DFT results

Al3Ni (space group P-6m2) by DFT (PBEsol) → DOS within ~0.2 eV of EF 0.412 states/eV per atom, ⟨vF⟩ 5.953 10⁵ m/s
Ga3O12Sc3W (space group R3), lattice fixed to that of In3Ga3WO12 by mBJ → calculated smallest valence-to-conduction band gap at the same k-point 4.281 eV
tetragonal BaO3Ti (space group P4mm) by DFT (PBEsol) (remark: doubtful) → birefringence n∥ − n⊥ relative to the optic axis -0.134 [experiment: size of the birefringence 0.07 (single crystal)]
AgAl (space group P-6m2) by DFT (PBEsol) → DOS within ~0.2 eV of EF 0.258 states/eV per atom, ⟨vF⟩ 9.838 10⁵ m/s
Ge2SeSn2Te3 (space group Cm), uniaxially strained by -0.8% along [001] by DFT (r2SCAN) → calculated VBM–CBM gap 0.58 eV
hexagonal-diamond Ge (space group P6_3/mmc), uniaxially strained by -1% along [11-20] by Tersoff (force field) (remark: without LO-TO splitting) → maximum zone-center phonon frequency (no LO-TO splitting) 336 1/cm [experiment: unstrained Ge (4-layer polytype, P63/mmc): highest zone-centre phonon 299 cm⁻¹ (powder, Raman)]
CdPb3S2Te2 (space group P4/mmm) by MACE-MPA-0 (machine-learned potential) → lowest ω_opt(Γ) (< 0 if imaginary) -95.94 1/cm
FH2La (space group P6/mmm), uniaxially strained by +0.8% along [11-20] by WC → volume per atom 17.3 Å^3/atom